DFT results

compound & symmetry & expt. & method & result \\
\hline
KPbVBr₆ & #163 & - & r2SCAN+U+rVV10 shifted to the HSE06 gap & computed onset energy in excess of the band gap Eg 0.00 eV; optical absorption edge at 10 μm⁻¹ (direct transitions only) 2.30 eV; optical absorption coefficient for vertical transitions at a wavelength of 589 nm 0.00 per μm; ideal solar cell efficiency for a 0.5 μm thick absorber with direct absorption only 15.7 % \\
Zr₂Ta₃Fe & #166 & - & r2SCAN & formation enthalpy -0.04 eV per atom \\
Ti3AlCN & P-3m1 & Ti3AlCN (alloy, P63/mmc): bulk modulus = 189 GPa (300 K, resonant ultrasound spectroscopy) & r2SCAN & bulk modulus B 177 GPa \\
Ba₂Ru₇O₁₈ & #2 & - & r2SCAN & pressure coefficient of the band gap dE_g/dP -8.2 meV/GPa; computed band-gap deformation potential dE_g/d ln V 1.07 eV; computed logarithmic volume derivative of the minimum direct bandgap 0.12 eV; logarithmic derivative of the magnetic moment with respect to volume 0.51; bulk modulus of elasticity 130 GPa \\
C9H19AlN2 & Pmmn & - & r2SCAN + SOC & valence-band spin splitting 0.00 meV; spin-splitting coefficient αVB 0.00 eV Å; spin-splitting energy ΔE (CB) 0.00 meV; coefficient α of the linear-in-k spin splitting in the conduction band 0.00 eV Å \\
Na4LiCl5 & C2/m & - & r2SCAN shifted to the HSE06 gap & optical absorption edge at 1 μm⁻¹ (direct transitions only) 6.70 eV; computed onset energy in excess of the band gap Eg 0.01 eV; optical absorption edge at 10 μm⁻¹ (direct transitions only) 7.31 eV; optical absorption coefficient for vertical transitions at a wavelength of 589 nm 0.00 per μm; ideal solar cell efficiency for a 0.5 μm thick absorber with direct absorption only 0.0 % \\
C14H14N4O6 & P-1 & - & r2SCAN+rVV10 & mean Bader charge on carbon atoms 0.62 e; mean Bader charge on hydrogen atoms 0.31 e; mean Bader charge on oxygen atoms -1.26 e; mean Bader charge on nitrogen atoms -1.37 e \\
Zr₃PdN & #63 & - & r2SCAN & elastic modulus c44 61.6 GPa; elastic modulus c55 93.5 GPa; elastic modulus c66 69.0 GPa \\
ScNi₃Zn₂ & #191 & - & r2SCAN & mean Bader charge on scandium atoms 1.64 e; mean Bader charge on nickel atoms -0.47 e; mean Bader charge on zinc atoms -0.12 e \\
Ca2YMoO6 & P21/c & - & r2SCAN+U & mean Bader charge on calcium atoms 1.60 e; mean Bader charge on yttrium atoms 2.20 e; mean Bader charge on molybdenum atoms 2.67 e; mean Bader charge on oxygen atoms -1.35 e \\
Ba3Fe2InO8 & P-3m1 & - & r2SCAN+U & mean Bader charge on barium atoms 1.60 e; mean Bader charge on iron atoms 1.76 e; mean Bader charge on indium atoms 1.96 e; mean Bader charge on oxygen atoms -1.28 e \\
BaSr₃Cu₄ & #156 & - & r2SCAN+rVV10 & mean atoms-in-molecules (AIM) basin volume for Ba 40.1 Å³; mean atoms-in-molecules (AIM) basin volume for Sr 36.2 Å³; mean atoms-in-molecules (AIM) basin volume for Cu 26.1 Å³ \\